Computed values

Within DFT-PBE, Sn₃CrLa₅ in P6₃/mcm is found to have an average volume per atom of 31 Å³/atom.
Al₂GaAs₃ in P3m1 was studied in GFN1-xTB (tight binding), where its average volume per atom equals 22 Å³/atom.
Pb2Sn2S2TeSe in Pmm2 was studied in MACE-MPA-0 (machine-learned potential), where its average volume per atom equals 30 Å³/atom.
GeSi3 in C2/m (at 4 GPa) was studied in DFT-PBEsol, where its average volume per atom equals 20 Å³/atom.
ZnCaPF in P-6m2 (6 GPa) was studied in DFT-r2SCAN, where its average volume per atom equals 21 Å³/atom.
Ni₆CoMn in P4/mmm was studied in MEAM (force field), where its average volume per atom equals 11 Å³/atom.
HgLi₂I₄ in P-42m was studied in PET-OMAD-S (machine-learned potential), where its average volume per atom equals 35 Å³/atom.
NbY₃O₇ in Cmmm (10 GPa) was studied in PW91, where its average volume per atom equals 13 Å³/atom.
Mg2HfZrO6 in Fm-3m was studied in DFT-PBEsol, where its average volume per atom equals 13 Å³/atom.
Within DFT-PBE, RhIrO4 in Cmmm (-2% biaxial strain in the (100) plane) is found to have an average volume per atom of 10 Å³/atom.
Ge3Sn in P-4m2 was studied in GFN1-xTB (tight binding), where its average volume per atom equals 26 Å³/atom.
AuO₂ in Fmmm (biaxially strained by +3% in the (001) plane) was studied in DFT (LDA), where its average volume per atom equals 14 Å³/atom.
In the lab, VBiO4 (Pbcn) at ambient pressure shows a volume of 13.51 Å³/atom (diffraction). VBiO₄ in I-4m2 (5 GPa) was studied in vdW-DF-C09, where its average volume per atom equals 14 Å³/atom.
InSc₃N₄ in R-3m (uniaxial strain ∥ [1-100]: -1.5%) was studied in CHGNet 0.3.0 (machine-learned potential), where its average volume per atom equals 12 Å³/atom.
Measurements on CdS (F-43m) find a volume of 24.81 Å³/atom (diffraction). CdS in P6₃mc was studied in DFT-PBEsol, where its average volume per atom equals 25 Å³/atom.
Experiment gives ZnLi (Fd-3m) a volume of 15.14 Å³/atom (diffraction). Within DFT-PBEsol, ZnLi in I4₁/amd is found to have an average volume per atom of 14 Å³/atom.